Calculated properties

compound & symmetry & expt. & functional & cell volume per atom [A^3/atom] \\
\hline
Fe(OH)Cl & C2/m, no. 12 & - & r2SCAN+rVV10 & 13.1 \\
MnTa2O6 & C2/m & MnTa2O6 (Pbcn): volume = 11.71 Å³/atom (diffraction) & DFT (PBE) & 13.0 \\